With r2SCAN, we obtain for KBiTe2 (space group R3m, #160) (remark: doubtful) a c-axis κ_lat at 300 K of 0.972 W/(m K). In experiments on SnSe2 (P-3m1), the thermal conductivity is 0.9 W/(m K) (single crystal, along c, 300 K, laser flash). Calculations on 1T-SnSe2 with r2SCAN+D3(BJ) (remark: doubtful) yield a c-axis κ_lat at 300 K of 1.466 W/(m K). Calculations on 2H-WTe2 with r2SCAN+rVV10 (remark: doubtful) yield a c-axis κ_lat at 300 K of 2.317 W/(m K). With PBEsol, we obtain for Zn3S2Se (space group P31m) (remark: doubtful) a c-axis κ_lat at 300 K of 16.72 W/(m K). When SnS2 (P-3m1) is measured, the thermal conductivity is 3.45 W/(m K) (nanostructure, 16 nm, in the basal plane, 295 K, microfabricated thermoelectric measurement platform). With rev-vdW-DF2, we obtain for 2H-SnS2 (-4.5% biaxial strain in the (0001) plane) (remark: doubtful: two programs disagree under rev-vdW-DF2) a c-axis κ_lat at 300 K of 1.891 W/(m K). With PBEsol, we obtain for CdZnS2 (space group I-42d, #122) (remark: doubtful) a c-axis κ_lat at 300 K of 10.53 W/(m K). With PBEsol, we obtain for Cd3ZnSe4 (space group R3m) (remark: doubtful) a c-axis κ_lat at 300 K of 4.477 W/(m K). Calculations on Mg2CdZnS4 (space group I-42m, #121) with r2SCAN (remark: doubtful) yield a c-axis κ_lat at 300 K of 7.937 W/(m K). Measurements on CuInSe2 (I-42d) find a thermal conductivity of 3.7 W/(m K) (chalcopyrite, 300 K). Calculations on chalcopyrite CuInSe2 with r2SCAN (remark: doubtful) yield a c-axis κ_lat at 300 K of 7.322 W/(m K). With PBEsol, we obtain for In4AlAsSb4 (space group R3m) (remark: doubtful) a c-axis κ_lat at 300 K of 7.191 W/(m K). Calculations on NaGeAs (space group R3m) with r2SCAN (remark: doubtful: two programs disagree under PBEsol) yield a c-axis κ_lat at 300 K of 1.974 W/(m K). Calculations on Al2B3N5 (space group R3m, #160) (-1.5% biaxial strain in the (0001) plane) with PBEsol (remark: doubtful) yield a c-axis κ_lat at 300 K of 48.59 W/(m K). With r2SCAN, we obtain for InGa3P4 (space group P3m1, #156) (remark: doubtful) a c-axis κ_lat at 300 K of 36.84 W/(m K). Calculations on CdAl4As4Te (space group R3m, #160) with r2SCAN (remark: doubtful) yield a c-axis κ_lat at 300 K of 3.602 W/(m K). Calculations on BeHg3S4 (space group I-42m, #121) with PBEsol (remark: doubtful) yield a c-axis κ_lat at 300 K of 0.995 W/(m K). With PBEsol, we obtain for Al3PAs2 (space group I-4m2, #119) (at 3 GPa) (remark: doubtful: two programs disagree under PBEsol) a c-axis κ_lat at 300 K of 37.09 W/(m K). When MoTe2 (P63/mmc) is measured, the thermal conductivity is 2.5 W/(m K) (single crystal, along c, 300 K, TDTR). With r2SCAN+rVV10, we obtain for hexagonal MoTe2 (remark: doubtful) a c-axis κ_lat at 300 K of 2.497 W/(m K). Calculations on NaIO3 (space group P63, #173) with r2SCAN (remark: doubtful: two programs disagree under PBEsol) yield a c-axis κ_lat at 300 K of 1.602 W/(m K). With r2SCAN, we obtain for Hg2Zn3SSe4 (space group R3m, #160) (remark: doubtful) a c-axis κ_lat at 300 K of 0.760 W/(m K). Calculations on In4PAs2Sb (space group P-42m) with r2SCAN (remark: doubtful: two programs disagree under PBEsol) yield a c-axis κ_lat at 300 K of 18.07 W/(m K). As measured, unstrained GaP (cubic, F-43m) has a thermal conductivity of 75.2 W/(m K) (298 K). With r2SCAN, we obtain for wurtzite GaP (space group P63mc, #186) (+3% biaxial strain in the (11-20) plane) (remark: doubtful: two programs disagree under PBEsol) a c-axis κ_lat at 300 K of 60.83 W/(m K). Measurements on GaS (P63/mmc) find a thermal conductivity of 10 W/(m K) (single crystal, in the basal plane, 295 K, steady-state heat flow). With r2SCAN+D3(BJ), we obtain for GaS (space group R-3m, #166) (remark: doubtful) a c-axis κ_lat at 300 K of 2.341 W/(m K). Calculations on MgHg2STe2 (space group P3m1) with r2SCAN (remark: doubtful: two programs disagree under PBEsol) yield a c-axis κ_lat at 300 K of 0.434 W/(m K). With PBEsol, we obtain for AlBN2 (space group R3m, #160) (at 6 GPa) (remark: doubtful) a c-axis κ_lat at 300 K of 54.24 W/(m K). With r2SCAN+D3(BJ), we obtain for 1T-HfS2 (space group P-3m1, #164) (+4.5% shear strain between [1-100] and [11-20]) (remark: doubtful) a c-axis κ_lat at 300 K of 2.855 W/(m K). Calculations on HgZn7S6Te2 (space group P3m1) with PBEsol (remark: doubtful) yield a c-axis κ_lat at 300 K of 2.096 W/(m K). With r2SCAN, we obtain for BaTa2O6 (space group P4/mmm, #123) (remark: doubtful: two programs disagree under PBEsol) a c-axis κ_lat at 300 K of 3.179 W/(m K) and a n_e − n_o of -0.029. Experiment gives WS2 (P63/mmc) a thermal conductivity of 2.9 W/(m K) (along c, 295 K, frequency-domain thermoreflectance). Calculations on 2H-WS2 with r2SCAN+D3(BJ) (remark: doubtful: two programs disagree under rVV10) yield a c-axis κ_lat at 300 K of 3.515 W/(m K). With r2SCAN+D3(BJ), we obtain for 1T-HfSe2 (space group P-3m1) (-2.4% biaxial strain in the (0001) plane) (remark: doubtful) a c-axis κ_lat at 300 K of 1.877 W/(m K). With r2SCAN, we obtain for Mg2CdO3 (space group P-3m1, #164) (remark: doubtful) a c-axis κ_lat at 300 K of 8.186 W/(m K). Calculations on PbGe2 (space group I41/amd, #141) with PBEsol (remark: doubtful; metallic, and in good metals electrons carry most of the heat; the lattice part leaves out scattering by electrons, so may be too high) yield a c-axis κ_lat at 300 K of 6.808 W/(m K). With r2SCAN, we obtain for GaAl2N3 (space group I4/mmm, #139) (at 5 GPa) (remark: doubtful) a c-axis κ_lat at 300 K of 25.50 W/(m K).